| compound | space group | method | cell volume per atom [Å³/atom] | expt. |
|---|---|---|---|---|
| NaV2O4 | P21/m | r2SCAN+U | 11.9 | NaV2O4 (C2/c): volume 11.58 Å³/atom (293 K, diffraction) |
| (H3O)Br·H2O | P-1, no. 2 | r2SCAN+rVV10 | 10.6 | - |